DFT results

Ti6C5N (C2/m, monoclinic), As replacing C (site 1 of 3), sublattice concentration 1/15; LDA; D(E) averaged from about 0.4 eV below to about 0.4 eV above E_F: 0.232 states/eV per atom
YScAl4N6 (Cm, monoclinic); LDA; m_e*: 0.40 m0
2H-MoS2, neutral Mo vacancy, supercell size: 24 atoms; HSE (remark: doubtful: the moment doesn't fit the electron count, so bands are partly filled on this k-mesh); calculated energy separation between the highest filled and lowest empty states: 0.000 eV; net μ_spin per cell: 1.5 μ_B; highest spin magnetic moment among all atomic sites: 0.183 μ_B
RuCuAl4 (P4/mmm, tetragonal), neutral C interstitial, 24 atoms per supercell, pure elements as reference; r²SCAN; ΔE_f: 0.86 eV
Ti2SnO6 (C222, orthorhombic); GGA-PBEsol; ΔE_f: -2.47 eV atom⁻¹
L12 Ni3Fe(1 1 1) surface, 4.0 Å thick film; GGA-PBEsol (remark: doubtful); D(E) averaged from about 0.2 eV below to about 0.2 eV above E_F: 1.184 states/eV per atom
Ir4Pd2ZnCuB4 (P1, triclinic); PET-MAD-S 1.6 (machine-learned potential); shear modulus (VRH average): 74.39 GPa; Young's modulus (Voigt–Reuss–Hill average): 200.4 GPa; ω_max(Γ) of the simulation cell: 792.8 cm⁻¹; enthalpy of mixing ΔH_mix from the Cc end members Ir2PdCuB2 and Ir2PdZnB2: -4.034 meV per atom
Ge2BiSbTe5 (Cm, monoclinic); PBE+rVV10L (remark: doubtful: it includes the strain energy of another functional's geometry); ΔE_f: -0.08 eV atom⁻¹
LaYCu2Sb4 (P4mm, tetragonal), Zr replacing La, sublattice concentration 1/4; LDA; D(E) averaged from about 0.4 eV below to about 0.4 eV above E_F: 0.260 states/eV per atom
CuBiO3 (R-3c, rhombohedral); MACE-MPA-0 (machine-learned potential); volume: 14.3 A^3/atom
InGaP2 (Pm); RPBE; calculated largest E_g near the Fermi energy: 0.968 eV; calculated energy separation between the highest filled and lowest empty states: 0.968 eV [observed: Ga0.5In0.5P (alloy, F-43m): band gap = 1.9 eV (298 K, direct, random alloy (disordered Ga/In))]
Bi2Sb2SeTe5 (Pm, monoclinic), isolated sheet, 1L nanosheet; PBE+D3(BJ); ΔE_f: -0.11 eV atom⁻¹
W4MoC5 (Cm, monoclinic), neutral C vacancy (site 5 of 5), 30 atoms per supercell, pure elements as reference; PET-MAD-S 1.6 (machine-learned potential); ΔE_f: 2.14 eV
Ni(1 1 0) surface (Fm-3m, cubic), 14.7 Å thick film; GGA-PBEsol (remark: doubtful); magnetic moment per atom: 0.64 μ_B/atom
1H-CaAlSi; r²SCAN; calculated band gap E_g: 0.00 eV [observed: band gap = 0 eV (a metal, no gap)]
InGa5N6 (R3, rhombohedral), Si replacing Ga (site 3 of 3), sublattice concentration 1/10; MS2; calculated largest E_g near the Fermi energy: 1.398 eV; calculated energy separation between the highest filled and lowest empty states: 0.000 eV
PbAs2Se2Te2 (R-3m, rhombohedral), isolated sheet, 1L nanosheet; rVV10; IP: 5.20 eV
Li2TaNbO6(11-20) surface (R-3, rhombohedral), 10.3 Å thick film; r²SCAN; surface energy γ: 1.15 J/m2
2H-CaGe2(11-20) surface, 6.0 Å thick film; GGA-PBE; D(E) averaged from about 0.2 eV below to about 0.2 eV above E_F: 0.418 states/eV per atom
SrCaTi2O6 (I-42m, tetragonal); r2SCAN+D3(BJ)-ATM; volume: 11.5 A^3/atom
Ta2SSe3 (Pm, monoclinic), isolated sheet, 2 layers thick; SCAN (remark: doubtful); work function Φ: 5.73 eV
Ga3AsN2(1 1 0) surface (Cmc2_1, orthorhombic), 10.3 Å thick film; r²SCAN; surface energy γ: 0.92 J/m2
HfTaZr2Nb4W4 (Pmm2, orthorhombic); MACE-MPA-0 (machine-learned potential); shear modulus (VRH average): 66.50 GPa; Young's modulus (Voigt–Reuss–Hill average): 177.4 GPa; ω_max(Γ) of the simulation cell: 235.4 cm⁻¹; enthalpy of mixing ΔH_mix from the Pmma end members HfZrNb2W2 and TaZrNb2W2: 2.984 meV per atom
Mg14SiBi (Amm2, orthorhombic), neutral Mg vacancy (site 6 of 7), supercell size: 32 atoms; r²SCAN; D(E) averaged from about 0.4 eV below to about 0.4 eV above E_F: 0.418 states/eV per atom
Mo3WSi8 (Immm), (010) surface, 3.9 Å film; WC; work function Φ: 4.63 eV
CSi3 (P-4m2, tetragonal), Co replacing Si (next to 4 Si), sublattice concentration 1/24; r²SCAN; D(E) averaged from about 0.4 eV below to about 0.4 eV above E_F: 0.194 states/eV per atom
YPt2Si2 (P4/nmm), (100) surface, 4.2 Å film; PET-MAD-S 1.6 (machine-learned potential); surface energy γ: 1.43 J/m2
Sn2Si9Ge (Fmm2, orthorhombic); PET-MAD-S 1.6 (machine-learned potential); bulk modulus B_0: 71 GPa
In2AlP2As (P3m1), (11-20) surface, 4.2 Å film; GGA-PBE; surface energy γ: 0.49 J/m2
InAl3O6 (R3, rhombohedral), Zr replacing Al (site 1 of 3), sublattice concentration 1/12; GGA-PBE; a: 5.080 Å; lattice parameter c: 13.46 Å; mean dopant-site bond length (CN = 6): 2.112 Å; lattice volume change on a per-atom basis: 2.965 %
In2Ga2Se3Te (P3m1, trigonal), Bi replacing Te, sublattice concentration 1/4; PBE+D3(BJ) (remark: doubtful: the moment doesn't fit the electron count, so bands are partly filled on this k-mesh); net μ_spin per cell: 0.667 μ_B; highest spin magnetic moment among all atomic sites: 0.182 μ_B
AlGaN2 (P4/mmm, tetragonal); PET-OMat-S (machine-learned potential); volume: 9.1 A^3/atom